DFT results

We ran SCAN+rVV10 on LiFeSn2O6 (R3) (spin-parallel state) and found that its highest spin moment of any atom is 4.105 Bohr magnetons. When LuGaCl6 (C2) is calculated with DFT-r2SCAN, the average electron effective mass is 1.08 mₑ. We ran DFT-r2SCAN on ilmenite-type LiNbO3 (R-3) (+2.25% uniaxial strain along [1-100]) and found that its average volume per atom is 11.2 Å^3/atom. As measured, unstrained LiNbO3 (R-3) has a volume of 11.26 Å³/atom (diffraction). When CeCoNiP2 (P4/nmm) is calculated with DFT-PBEsol (remark: doubtful), the DOS near E_F (about ±0.2 eV) is 0.616 states/eV per atom. When TiBi2ScO6 (R3) is calculated with MACE-MPA-0 (machine-learned potential) (remark: doubtful: it relaxed to a cell whose proportions differ from the given one's by over 8%), the average volume per atom is 13.6 Å^3/atom. When In7GaSe4S4 (P3m1) is calculated with r2SCAN+D3(BJ), the length of lattice vector a is 3.907 Å, the unit-cell parameter c is 33.12 Å, the density is 4.998 g/cm3, the nearest-neighbor distance averaged over all atoms is 2.562 Å, the minimum first-shell distance around Ga is 2.437 Å and the longest Ga bond length in the first coordination shell is 2.616 Å. We ran HSEsol on C7H9NO2Se (P1) (ε_[001] = -1.2%, uniaxial) and found that its calculated energy band gap is 5.15 eV. We ran DFT-r2SCAN on Zr4Pd5In (P4/mmm) and found that its E_form is -0.61 eV/atom. When Co3CuSe4S4 (C2/m) is calculated with DFT-HSE06, the DOS near E_F (about ±0.4 eV) is 0.250 states/eV per atom. We ran rev-vdW-DF2 on Zn2SbNi3O8 (R-3m) (remark: not the ground state) and found that its calculated energy band gap is 0.00 eV. When Mg4Pt3Zn (P4/mmm) is calculated with PET-OMat-S (machine-learned potential), the E_form is -0.68 eV/atom. When C4H6N2Se2Ge (Pmmn) is calculated with HSE06+D3, the density is 2.289 g/cm3, the nearest-neighbor distance averaged over all atoms is 1.249 Å, the length of lattice vector a is 7.869 Å, the b-axis lattice constant is 10.38 Å, the unit-cell parameter c is 5.554 Å and the average distance from the Se site to the atoms in its nearest-neighbour shell is 1.733 Å. We ran DFT-PBEsol on TiCoNi (I4mm) (at 7.5 GPa) and found that its length of lattice vector a is 2.925 Å, its unit-cell parameter c is 8.070 Å, its density is 7.962 g/cm3, its nearest-neighbor distance averaged over all atoms is 2.445 Å and its mean distance between the nickel site and the 10 closest atoms is 2.520 Å. When Ni3Ir2Co5 (P3m1) is calculated with v2-sregTM, the DOS near E_F (about ±0.2 eV) is 1.087 states/eV per atom, the degree of spin polarisation around E_F is -36.44 % and the highest spin moment of any atom is 1.796 Bohr magnetons. We ran r2SCAN+D3(BJ)+SOC on Ba2Pt3CuSn4 (P-4m2) and found that its average volume per atom is 23.6 Å^3/atom. We ran DFT-r2SCAN on YPdGa (P-62m) (-0.8% biaxial strain in the (0001) plane) and found that its length of lattice vector a is 7.277 Å, its unit-cell parameter c is 3.816 Å, its density is 7.546 g/cm3, its nearest-neighbor distance averaged over all atoms is 2.763 Å, its minimum first-shell distance around Y is 2.913 Å and its longest Y bond length in the first coordination shell is 3.228 Å. When Ta4P5 (I4/m) is calculated with DFT-r2SCAN, the density is 9.559 g/cm3, the nearest-neighbor distance averaged over all atoms is 2.491 Å, the length of lattice vector a is 7.848 Å, the unit-cell parameter c is 4.956 Å and the average distance from the P site to the atoms in its nearest-neighbour shell is 2.522 Å. We ran DFT-PBEsol on SnGeO4 (I-4m2) and found that its E_form is -1.62 eV/atom. We ran PBEsol+SOC on Fe2S3 (C2/m) and found that its net magnetization is 0.50 μ_B/atom. We ran DFT-HSE06 on Cs2CeBr6 (P-3m1) (in the Cs2CeCl6 lattice) and found that its elastic constant C33 is 38.22 GPa, its elastic constant C44 is 6.90 GPa, its ν_VRH is 0.327, its longitudinal wave velocity of the polycrystalline aggregate is 2.743 km/s, its v_t (polycrystal) is 1.390 km/s and its elastic-constant Debye temperature T_D is 142.6 K. We ran PBEsol+D3(BJ) on a 2D slab of Sn2GeSe6 (biaxial in-plane strain ε = +0.5%) and found that its strain energy E_s is 0.508 meV atom⁻¹ and its average in-plane stress σ_2D (+ tensile, − compressive) is 0.450 N/m. When Ru3Pt2Ag (Cm) is calculated with SevenNet-0 (machine-learned potential), the E_form is 0.21 eV/atom. When rhombohedral LaAlO3 (shear strain of +3% between the [0001] and [11-20] directions) is calculated with DFT-HSE06, the calculated energy band gap is 4.91 eV. Measurements on unstrained LaAlO3 (perovskite, R-3c) find a band gap of 5.6 eV. When La3NbO7 (Cmcm) (shear strain of +3.6% between the [001] and [100] directions) is calculated with DFT-PBEsol, the calculated minimum vertical band gap is 3.017 eV. When ZnBi2Se4 (R3m) is calculated with optB88-vdW, the average volume per atom is 30.7 Å^3/atom. When Mg3Al2SiO8 (Cm) (-0.5% biaxial strain in the (010) plane) is calculated with DFT-r2SCAN, the average electron effective mass is 0.38 mₑ. When C3H9ClSi (P21/m) (at a pressure of 0.5 GPa) is calculated with HSE06+D3, the calculated energy band gap is 7.38 eV. When Mg6RuS6O2 (I4/mmm) is calculated with DFT-r2SCAN, the average volume per atom is 16.8 Å^3/atom. When TiVFeCo (F-43m) (+1.6% biaxial strain in the (001) plane) is calculated with MACE-MPA-0 (machine-learned potential), the strain energy E_s is 3.149 meV atom⁻¹ and the mean in-plane stress (negative in compression) is 2.691 GPa. When Be2Zn3S4Te (R3m) is calculated with PET-OMAD-S (machine-learned potential), the E_form is -0.74 eV/atom. We ran DFT-r2SCAN on Y4HfRh5 (P4/mmm) ([001] axis strained by +1.5%, remaining dimensions unchanged) and found that its nearest-neighbor distance averaged over all atoms is 2.899 Å, its minimum first-shell distance around Hf is 2.802 Å and its longest Hf bond length in the first coordination shell is 2.802 Å. When Ag3AsSe3 (R3c) (+0.75% biaxial strain in the (0001) plane) is calculated with DFT-PBEsol, the average electron effective mass is 0.39 mₑ.